Within PBEsol, PdAuSn (R3m) is found to have a V/N of 20.1 A^3/atom. CaPO3 (R-3) was studied in PBEsol, where its V/N equals 10.2 A^3/atom. Within r2SCAN, Ni6ZnIn (P-6m2) (no spin) is found to have a V/N of 11.9 A^3/atom. Within r2SCAN, iron cobalt silicide (Fe3CoSi4) (R3) (+3.6% biaxial strain in the (0001) plane) (remark: doubtful) is found to have a V/N of 11.4 A^3/atom. Within MACE-MPA-0 (machine-learned potential), Co3PtCu4 intermetallic (P2/m) is found to have a V/N of 12.2 A^3/atom. rubidium sodium bromide (Rb2Na3Br5) (C2/m) (+0.5% uniaxial strain along [001]) was studied in PBEsol, where its V/N equals 31.9 A^3/atom. Within MACE-MPA-0 (machine-learned potential), CuInSe2 (R-3m) is found to have a V/N of 20.8 A^3/atom. In the lab, CuInSe2 (I-42d) shows a volume of 24.26 Å³/atom (diffraction). barium lanthanum tantalum oxide (Ba2LaTaO6) (R-3) (+1.5% uniaxial strain along [1-100]) was studied in HSE06, where its V/N equals 16.1 A^3/atom. Within PBEsol, Cr3Ir intermetallic (Pm-3m) is found to have a V/N of 12.1 A^3/atom. When Cr3Ir (Pm-3n) is measured, the volume is 12.85 Å³/atom (diffraction). Within PBEsol, barium palladium fluoride (BaPdF5) (Immm) is found to have a V/N of 18.7 A^3/atom. Within r2SCAN, scandium silver arsenide (ScAg5As) (P4/mmm) (+1% biaxial strain in the (001) plane) is found to have a V/N of 19.4 A^3/atom. Within r2SCAN, VFe5S8 (Pm) is found to have a V/N of 15.5 A^3/atom. Within PET-OMat-S (machine-learned potential), Ta11NbCr4 intermetallic (Pm-3m) (-2% uniaxial strain along [111]) is found to have a V/N of 16.6 A^3/atom. Within r2SCAN+D3(BJ), OsRbOBr4 (C2/m) is found to have a V/N of 26.3 A^3/atom. Within HSE06, TiAgBaNaS4 (I-4) is found to have a V/N of 24.9 A^3/atom. Sc3TiPd12 (P-3m1) was studied in HSE06, where its V/N equals 15.5 A^3/atom.